Compound & Space group & System & Functional & Remark & Result & lab value \\
\hline
LiBiCl₄ & C2/m & - & optB88-vdW & - & min. optical phonon freq. at Γ (imag. as negative) 65.63 cm^-1 & - \\
P & Cmce & +2.4% biaxial strain in the (010) plane, other dimensions held & PBE+D4 & without LO-TO splitting & highest-frequency Γ mode without LO–TO splitting 444 cm^-1 & unstrained P (orthorhombic A17 black phosphorus, Cmce): highest zone-centre phonon 467 cm⁻¹ (Raman) \\
GeSe & - & sheet & HSE06 & - & electron affinity 3.15 eV & - \\
HfNiGe₂Si₂ & C2 & at p = 5 GPa & r²SCAN & - & atomic volume 14.8 Å^3/atom & - \\
GaAlO₃ & R3 & - & GW (G0W0 from PBEsol) & - & calculated band gap 6.20 eV & GaAlO3 (alloy, R-3c): band gap 6.45 eV (film, XPS energy-loss onset) \\
Hf3ZrN4 & C2/m & +2% uniaxial strain along [001] & PET-OMat-S (machine-learned potential) & - & E(ε) − E(0) 4.133 meV per atom; uniaxial stress σ (positive in tension) 5.651 GPa & - \\
WMoO₆ & P4/nmm & under biaxial strain of -1.5% in the (001) plane & PBEsol & - & E(ε) − E(0) 8.559 meV per atom; average of the two in-plane principal stresses (tension taken as positive) -6.224 GPa & - \\
CoGa2O4 & Fd-3m & -1% uniaxial strain along [110] & PBE & - & electron effective mass 0.34 m0 & - \\